We ran vdW-DF3-opt2 on AlTa₄C₃ (space group P6₃/mmc) and found that its stiffness matrix element C33 is 382 GPa, its stiffness matrix element C44 is 178 GPa and its stiffness matrix element C66 is 150 GPa. Experiment gives Ni3Al (Pm-3m) a C44 of 125 GPa (L1_2, single crystal, 298 K). We ran HSE06+D3 on L12 trinickel aluminide and found that its stiffness matrix element C33 is 274 GPa, its stiffness matrix element C44 is 164 GPa and its stiffness matrix element C66 is 164 GPa. When strontianite (strontium carbonate) (space group Pnma) is calculated with RPBE, the stiffness matrix element C33 is 84.1 GPa, the stiffness matrix element C44 is 27.6 GPa and the stiffness matrix element C66 is 18.2 GPa. We ran r2SCAN+D4 on ZrSiS (space group P4/nmm) and found that its stiffness matrix element C33 is 208 GPa, its stiffness matrix element C44 is 92.9 GPa and its stiffness matrix element C66 is 133 GPa. In the lab, Pb5Ge3O11 (P3) shows a C33 of 93 GPa (298 K, ultrasonic pulse superposition), a C44 of 22.3 GPa (298 K, ultrasonic) and a C66 of 21.1 GPa (298 K, ultrasonic). We ran r2SCAN meta-GGA on lead germanate (space group P3) and found that its stiffness matrix element C33 is 85.7 GPa, its stiffness matrix element C44 is 20.3 GPa and its stiffness matrix element C66 is 21.4 GPa. When yttrium dialuminide (space group Fd3̄m) is calculated with r2SCAN+D4, the stiffness matrix element C33 is 194 GPa, the stiffness matrix element C44 is 64.5 GPa and the stiffness matrix element C66 is 64.5 GPa. In experiments on HfC (Fm-3m), the C44 is 180 GPa. We ran rev-vdW-DF2 on rock-salt hafnium carbide (space group Fm3̄m) and found that its stiffness matrix element C33 is 534 GPa, its stiffness matrix element C44 is 171 GPa and its stiffness matrix element C66 is 171 GPa. In experiments on Zr (P63/mmc), the C33 is 164.8 GPa (hcp, single crystal, 298 K), the C44 is 32 GPa (single crystal, ultrasonic) and the C66 is 43.2 GPa (α, single crystal, 73 K). When alpha-zirconium is calculated with HSE06+D3, the stiffness matrix element C33 is 197 GPa, the stiffness matrix element C44 is 45.4 GPa and the stiffness matrix element C66 is 58.9 GPa. When TiP-type molybdenum monocarbide is calculated with r2SCAN+rVV10, the stiffness matrix element C33 is 498 GPa, the stiffness matrix element C44 is 157 GPa and the stiffness matrix element C66 is 190 GPa. When alpha-bismuth triborate (space group C2) is calculated with DFT (PBEsol), the stiffness matrix element C33 is 123 GPa, the stiffness matrix element C44 is 7.6 GPa and the stiffness matrix element C66 is 66.2 GPa. When BN (F-43m) is measured, the C44 is 480 GPa (cubic). We ran DFT (PBEsol) on cubic boron nitride and found that its stiffness matrix element C33 is 793 GPa, its stiffness matrix element C44 is 456 GPa and its stiffness matrix element C66 is 456 GPa. Experimentally, Ir (Fm-3m) has a C44 of 256 GPa (single crystal, 300 K). We ran vdW-DF-cx on face-centered cubic iridium and found that its stiffness matrix element C33 is 634 GPa, its stiffness matrix element C44 is 279 GPa and its stiffness matrix element C66 is 279 GPa. When AuCu3 (Pm-3m) is measured, the C44 is 68 GPa (L1_2, single crystal, 298 K). When L12 AuCu₃ (space group Pm3̄m) is calculated with BLYP, the stiffness matrix element C33 is 138 GPa, the stiffness matrix element C44 is 39.4 GPa and the stiffness matrix element C66 is 39.4 GPa. As measured, GaS (P63/mmc) has a C33 of 36.4 GPa (β, neutron scattering), a C44 of 9.96 GPa and a C66 of 44.3 GPa (Brillouin scattering by Polian et al.). When hexagonal gallium(II) sulfide is calculated with r2SCAN+rVV10, the stiffness matrix element C33 is 36.9 GPa, the stiffness matrix element C44 is 9.9 GPa and the stiffness matrix element C66 is 45.5 GPa. Experimentally, Ta (Im-3m) has a C44 of 82 GPa (bcc). When Ta (space group Im-3m) is calculated with DFT (PBEsol), the stiffness matrix element C33 is 286 GPa, the stiffness matrix element C44 is 77.1 GPa and the stiffness matrix element C66 is 77.1 GPa. As measured, FeCr2O4 (Fd-3m) has a C44 of 117 GPa (chromite, spinel, single crystal, 298 K). We ran MS2 on iron chromite (space group Fd3̄m) and found that its stiffness matrix element C33 is 250 GPa, its stiffness matrix element C44 is 76.5 GPa and its stiffness matrix element C66 is 76.5 GPa.